First-principles data

r2SCAN predicts that a (0001)-oriented CeBi₃Ir₄O₁₄ surface (space group R3̄m, rhombohedral) has a surface energy of 1.29 J/m2.
r2SCAN+U predicts that CoPtGa₂O₆ (space group P1̄, triclinic) has a density of 7.31 g/cm³ and an energy above competing phases of 55 meV/atom.
r2SCAN gives HfW₂O₆ (space group Pnnm, orthorhombic) a net magnetic moment of 0.00 μB/atom.
r2SCAN gives MnTiN2 (space group Pna21) a shear modulus of 51 GPa and a Young's modulus of 136 GPa.
r2SCAN+rVV10 predicts that XeBr2 (space group Cmmm) has a net magnetic moment of 0.00 μB/atom.
r2SCAN predicts that NaFeO₃ (space group Cmcm, orthorhombic) has a bulk modulus of 122 GPa.
r2SCAN+U predicts that NiAsO₄ (space group P2₁/c, monoclinic) has a density of 5.84 g/cm³ and an energy above competing phases of 96 meV/atom.
r2SCAN predicts that Al₄Si₃ (space group P4̄m2, tetragonal) has a volume of 18.8 Å³/atom.
r2SCAN+rVV10 predicts that CdSnAs (space group P3̄m1, trigonal) has a calculated band gap of 0.00 eV.
r2SCAN+DMFT at 600 K with a fixed double counting gives LaFeZn₂Ga₄ (space group P4̄m2, tetragonal) (double counting: fixed, bands: r2scan, kelvin: 600) a magnetic ions' share of the states at the poorer edge of the gap by DMFT, taken as 0 if there is no gap or a wide band sets it of 0.00 %.
r2SCAN+rVV10 gives Ag₂BiGeO₅ (space group Pbca, orthorhombic) a volume of 14.8 Å³/atom.
r2SCAN+rVV10 predicts that LaHfSbO6 (space group R-3m) has a volume of 14.2 Å³/atom.
r2SCAN+U with independent particles and HSE06's gap, where absorption reaches 1 per μm predicts that MoAsO₄ (space group Pna2₁, orthorhombic) (gap: HSE06, wavelength: 589, thickness: 500) (remark: by direct transitions alone, 0.21 eV above the indirect gap) has a photon energy at which absorption reaches 1 per μm of 1.71 eV.
r2SCAN+rVV10 gives a (101)-oriented InSn₂Sb surface (space group Pmmn, orthorhombic) a work function of 4.43 eV.
HSE06 predicts that orthorhombic germanium monosulfide (space group Pnma, orthorhombic) has a calculated least direct gap of 1.70 eV and a calculated band gap with spin-orbit coupling of 1.68 eV. Experimentally, it has a smallest direct gap of 1.59 eV (single crystal, 295 K, photoreflectance) and a band gap of 1.6 eV.
r2SCAN+rVV10 gives Y₂RuO₅ (space group P2₁/c, monoclinic) a calculated least direct gap of 0.74 eV.
r2SCAN predicts that CuAgC (space group P63/mmc) has a volume of 13.7 Å³/atom.
r2SCANh predicts that BeMnAlBO₆ (space group P2₁/c, monoclinic) has a largest atomic moment of 2.47 μB, a magnetisation of 0.00 T and a lead of parallel spins over the best other order of -2 meV per magnetic atom.
r2SCAN predicts that Cs₃Mn₃InAsF₉ (space group I4̄2m, tetragonal) has a net magnetic moment of 0.00 μB/atom.
r2SCAN gives SrCaFeRuO₆ (space group P2₁, monoclinic) a density of 5.47 g/cm³, a cohesive energy of 5.37 eV/atom and a states at Fermi level of 0.106 per eV per atom.
r2SCAN gives HfTaW₂ (space group R3m, rhombohedral) a net magnetic moment of 0.00 μB/atom.
r2SCAN predicts that Fe₆CoPt₂ (space group I4/mmm, tetragonal) (remark: the magnetic order is undecided) has a net magnetic moment of 2.26 μB/atom.
r2SCAN+rVV10 gives AlSi₅B₂₃ (space group P1, triclinic) a shear modulus of 129 GPa and a Young's modulus of 308 GPa.
r2SCAN+rVV10 gives Cr₂Si (space group P4₂/mmc, tetragonal) a largest atomic moment of 1.32 μB, a magnetisation of 0.00 T, a size of the spin polarisation at Fermi level of 0.00 % and a lead of parallel spins over the best other order of -16.1 meV per magnetic atom.
r2SCAN+U gives Cr₂GeO₅ (space group C2/c, monoclinic) a density of 5.41 g/cm³ and an energy above competing phases of 48 meV/atom.
r2SCAN gives MnPdAl (space group P4/mmm) a bulk modulus of 134 GPa.
r2SCAN+rVV10 gives vanadium(V) oxide (V₂O₅) (space group Cmcm, orthorhombic) a shear modulus of 50 GPa and a Young's modulus of 128 GPa.
r2SCAN+rVV10 predicts that LaVP₂ (space group P4/nmm, tetragonal) has a formation energy of -1.19 eV/atom.
r2SCAN+rVV10 gives Ag₂RhSiSe₅ (space group P2₁/m, monoclinic) a density of 5.96 g/cm³, an energy above competing phases of 48 meV/atom and a cohesive energy of 3.74 eV/atom.
HSE06 gives strontium orthoarsenate (Sr₃(AsO₄)₂) (space group R3̄m, rhombohedral) a calculated band gap of 6.15 eV.
r2SCAN gives Sc₂MoO₆ (space group C2/c, monoclinic) (non-spin-polarized) a density of 4.68 g/cm³ and a cohesive energy of 6.49 eV/atom.
r2SCAN+rVV10 gives a (100)-oriented Na₂SnTe₂S surface (space group Cmc2₁, orthorhombic) an ionization energy of 4.96 eV.